Simulation summary

Formula & Symmetry & System & Functional & Remark & Result & experiment \\
\hline
NbHfC$_{2}$ & R$\bar{3}$m & +2% (11$\bar{2}$0) biaxial strain & LDA & - & mean Fermi velocity 6.241 10⁵ m/s; energy relative to the unstrained cell 17.91 meV/atom; mean in-plane stress, positive in tension 12.13 GPa & - \\
CuLaOTe & P4/nmm & in the AcCuOTe lattice & HSE & without LO-TO splitting & highest zone-center phonon frequency 396 cm⁻¹ & - \\
ZnCu$_{2}$Br$_{4}$ & P$\bar{4}$2m & pressure: 4.5 GPa & HSE & - & change in volume -12.71 % & - \\
GaSc$_{2}$N$_{3}$ & C2/m & - & WC & - & computed band gap 0.52 eV & - \\
Sn$_{3}$Se$_{4}$Te$_{2}$ & P$\bar{3}$m1 & - & SCAN+rVV10 & - & density of states within about 0.2 eV of the Fermi level 0.207 states/eV per atom & - \\
chalcopyrite AlCuS$_{2}$ & - & -3% (110) biaxial strain & HSE & - & computed band gap 2.91 eV & unstrained AlCuS2 (I-42d): band gap 3.46 eV \\
chalcopyrite CdGeP$_{2}$ & - & -3% (110) biaxial strain & HSE & without LO-TO splitting & highest zone-center phonon frequency 415 cm⁻¹ & - \\
MgCsCl$_{3}$ & Pm$\bar{3}$m & in the CsCdCl$_{3}$ lattice & r²SCAN & - & computed smallest direct gap 4.660 eV & unstrained MgCsCl3 (P63/mmc): band gap 8.5 eV \\
Al$_{3}$Rh$_{2}$W & P4/mmm & - & PET-MAD-S 1.6 (machine-learned potential) & - & volume 13.9 Å³ per atom & - \\
fluorite-type BaF$_{2}$ & - & - & r2SCAN-L & - & volume 19.6 Å³ per atom & volume 19.86 Å³/atom (diffraction) \\
Ca$_{6}$S$_{5}$Se & C2/m & pressure: 6 GPa & r²SCAN & - & static dielectric constant 9.6 & - \\
GaCo$_{2}$Fe & Fm$\bar{3}$m & ε_[111] = +0.75%, uniaxial & r²SCAN & - & lattice constant a 5.680 Å; density 8.826 g/cm³; mean distance to the nearest neighbour 2.454 Å; shortest distance from Fe to its first shell of neighbours 2.454 Å; longest distance from Fe to its first shell of neighbours 2.475 Å; mean transverse strain -0.153 % & unstrained GaCo2Fe (Fm-3m): a = 5.737 Å (298 K) \\
Ta2Ti2Ru & I4/mmm & - & GGA-PBEsol & without LO-TO splitting & highest zone-center phonon frequency 276 cm⁻¹ & - \\
Mg3ZnSe4 & I-42m & - & r2SCAN+rVV10 & - & volume 25.1 Å³ per atom & - \\
Mg2PbSiAs4 & I-4 & - & HSE & - & computed smallest direct gap 1.290 eV & - \\
SnPt$_{5}$ & P$\bar{1}$ & - & r²SCAN & - & density of states within about 0.4 eV of the Fermi level 0.748 states/eV per atom; highest zone-centre vibration of the computed cell 179.6 cm⁻¹ & - \\
Pb$_{5}$SSe$_{2}$Te$_{2}$ & R$\bar{3}$m & - & r²SCAN & - & volume 30.9 Å³ per atom & - \\
AlInNbHf & P4mm & - & HSE & - & bulk modulus 127 GPa & - \\
zinc-blende GaAs & F-43m & +1.2% uniaxial strain along [111] & MS2 & - & computed band gap 0.75 eV & unstrained GaAs (zincblende, F-43m): band gap 1.42 eV (300 K, spectroscopic ellipsometry) \\
PdNb$_{2}$ & Fmmm & +1% (100) biaxial strain & HSE & - & volume 16.7 Å³ per atom & - \\
In$_{5}$Hf & Cmmm & - & GGA-PBEsol & - & lowest optical phonon at the zone centre (negative if imaginary) 38.06 cm⁻¹ & - \\
MoV$_{2}$ & Fmmm & - & RPA@r2SCAN & - & formation energy -0.04 eV per atom & - \\
TaLuC$_{2}$ & R$\bar{3}$m & - & LDA (VWN) & - & density of states within about 0.2 eV of the Fermi level 0.164 states/eV per atom; mean Fermi velocity 5.368 10⁵ m/s & - \\
CoCu5 & P4/mmm & - & HSE & without LO-TO splitting & highest zone-center phonon frequency 234 cm⁻¹ & - \\